Calculated properties

1. cubic Hf$_3$SiC (space group Pm-3m, No. 221): OFR2 density of states N(E) averaged over approximately E$_F$ ± 0.2 eV 0.730 states/eV per atom
2. beta-cristobalite SiO$_2$ (space group I-42d, No. 122), -1% uniaxial strain along [110]: sX-LDA computed VBM–CBM gap 7.42 eV [expt.: unstrained SiO2 (quartz, P3121): band gap = 9.0 eV (approximate)]
3. AgCoZnGa (space group F-43m): AM05 density of states N(E) averaged over approximately E$_F$ ± 0.2 eV 0.624 states/eV per atom, avg. Fermi velocity v$_F$ 4.947 10⁵ m/s, spin polarization P close to the Fermi level -20.91 %, max. atomic spin moment m$_s$ 0.463 Bohr magnetons
4. Cs2PbBrI3 (space group Immm): DFT (LDA) (remark: doubtful: it includes the strain energy of another functional's geometry) formation energy from the elements -1.48 eV/atom
5. orthorhombic AlSc$_2$BiN$_4$ (space group Pmmm, No. 47): RPA@r²SCAN formation energy from the elements -0.96 eV/atom
6. monoclinic ordered ScHf$_{0.5}$Zr$_{0.5}$NO$_2$ (space group C2, No. 5): DFT (r2SCAN) computed VBM–CBM gap 2.62 eV
7. Ru2MnGa (space group Fm-3m), on the lattice of Co2MnGa: DFT (PBEsol) net magnetization 0.54 μ_B/atom
8. In3Ga3As2Sb4 (space group P3m1): DFT (PBEsol) volume 29.5 Å^3/atom
9. tetragonal CdSr$_2$O$_3$ (space group I4/mmm, No. 139): DFT (PBEsol) polycrystalline shear modulus in the Voigt-Reuss-Hill approximation 55.92 GPa, E$_{Hill}$ 141.3 GPa, single-crystal elastic constant C11 166.6 GPa, single-crystal elastic constant C12 68.18 GPa, single-crystal elastic constant C13 59.18 GPa
10. triclinic BiLi$_2$RbBr$_3$Cl$_3$ (space group P1, No. 1), +0.5% biaxial strain in the (100) plane: GW (G0W0 from r²SCAN) computed VBM–CBM gap 5.74 eV
11. orthorhombic Zn$_3$Se$_2$S (space group Cmc2$_1$, No. 36): Stillinger-Weber (force field) volume 21.9 Å^3/atom
12. hexagonal ordered Ti$_{0.5}$Hf$_{0.5}$S$_2$ (space group P-6m2, No. 187): rVV10 density of states N(E) averaged over approximately E$_F$ ± 0.2 eV 0.402 states/eV per atom
13. trigonal Pt$_9$NiMn$_2$ (space group P-3m1, No. 164): PET-OMat-S (machine-learned potential) volume 14.9 Å^3/atom
14. tetragonal ordered Mg$_{0.75}$Cd$_{0.125}$Zn$_{0.125}$Te (space group P4/mmm, No. 123): MACE-MPA-0 (machine-learned potential) formation energy from the elements -0.67 eV/atom
15. FrCsPb2F6 (space group Fm-3m): DFT (r2SCAN) volume 22.7 Å^3/atom
16. tetragonal Au$_3$Ta (space group P4/mmm, No. 123): DFT (PBEsol) single-crystal elastic constant C13 172.1 GPa, single-crystal elastic constant C33 232.6 GPa, single-crystal elastic constant C44 71.19 GPa, ν$_{VRH}$ 0.381, polycrystalline P-wave velocity 3.689 km s⁻¹, aggregate shear-wave velocity V$_S$ 1.618 km s⁻¹
17. tetragonal Al$_4$MgAgLa (space group P4/mmm, No. 123): hybrid DFT (HSE06) density of states N(E) averaged over approximately E$_F$ ± 0.2 eV 0.362 states/eV per atom, polycrystalline shear modulus in the Voigt-Reuss-Hill approximation 44.09 GPa, E$_{Hill}$ 107.9 GPa, single-crystal elastic constant C11 135.9 GPa, single-crystal elastic constant C12 12.60 GPa, single-crystal elastic constant C13 36.26 GPa
18. sphalerite ZnTe, +1.5% shear strain between [001] and [110]: DFT (r2SCAN) lowest optical phonon frequency at Γ (imaginary shown as negative) 174.7 1/cm, ε$_∞$ (isotropic average) 7.853, long-wavelength index of refraction (isotropic average) 2.802 [expt.: unstrained ZnTe (F-43m): electronic permittivity = 7.28 (300 K), refractive index = 2.71 (at 2060 nm, 298 K)]
19. trigonal Ni$_2$TaP$_2$ (space group P-3m1, No. 164): MACE-MPA-0 (machine-learned potential) formation energy from the elements -0.65 eV/atom
20. tetragonal AlAu$_2$Pt (space group I4/mcm, No. 140): optB88-vdW density of states N(E) averaged over approximately E$_F$ ± 0.4 eV 0.371 states/eV per atom
21. tetragonal InZnSm$_2$ (space group P4/mmm, No. 123): PET-OMat-S (machine-learned potential) lowest optical phonon frequency at Γ (imaginary shown as negative) 74.92 1/cm
22. rhombohedral I6 In2 Na1 Y1 (space group R3): DFT (r2SCAN) (remark: without LO-TO splitting) highest Γ-point phonon frequency 156 1/cm
23. tetragonal AgPtTi$_2$ (space group P4/mmm, No. 123): MACE-MPA-0 (machine-learned potential) formation energy from the elements -0.39 eV/atom
24. triclinic ScCsGeBr$_3$Cl$_3$ (space group P1, No. 1): DFT (PBEsol) bulk modulus B 14 GPa
25. orthorhombic AuAgCo$_2$Ca$_2$Ge$_4$ (space group C222, No. 21): HSE12s (remark: not the ground state) net magnetization 0.41 μ_B/atom
26. orthorhombic Pd$_5$CoGeSi$_2$ (space group Amm2, No. 38): DFT (PBEsol) elastic Debye temperature θ$_D$ 310.3 K
27. rhombohedral SnPb$_3$Se$_4$ (space group R-3m, No. 166), -3% biaxial strain in the (0001) plane: DFT (LDA) computed VBM–CBM gap 0.00 eV
28. PtSi2 (space group Pnnm): hybrid DFT (HSE06) density of states N(E) averaged over approximately E$_F$ ± 0.4 eV 0.243 states/eV per atom, largest normal-mode wavenumber at the simulation cell's Brillouin-zone center 472.4 1/cm
29. In3GaS3Se3 (space group R3): SOGGA (remark: without LO-TO splitting) highest Γ-point phonon frequency 287 1/cm
30. rhombohedral NiTe (space group R-3m, No. 166): r²SCAN+D3(BJ) length of lattice vector a 3.815 Å, c-axis lattice parameter 19.86 Å, volumetric mass density 7.416 g/cc, average distance from each atom to its closest neighbor 2.469 Å, shortest center-to-vertex distance in the Te coordination polyhedron 2.469 Å, longest Te bond length in the first coordination shell 2.515 Å [expt.: NiTe (NiAs type, P63/mmc): density = 8.08 g/cm³ (powder, pycnometry)]
31. SrPtBi2 (space group Cmmm): PET-OMAD-S (machine-learned potential) polycrystalline shear modulus in the Voigt-Reuss-Hill approximation 13.82 GPa, E$_{Hill}$ 37.75 GPa, ν$_{VRH}$ 0.366, polycrystalline P-wave velocity 2.572 km s⁻¹, aggregate shear-wave velocity V$_S$ 1.183 km s⁻¹, elastic Debye temperature θ$_D$ 128.5 K [expt.: SrPtBi2 (orthorhombic LuNiSn2-type, Pnma): Debye temperature = 173 K (ceramic, calorimetric, low-temperature heat capacity)]
32. cubic Cu$_4$PdSb (space group F-43m, No. 216), at 12 GPa: DFT (PBEsol) (remark: without LO-TO splitting) highest Γ-point phonon frequency 386 1/cm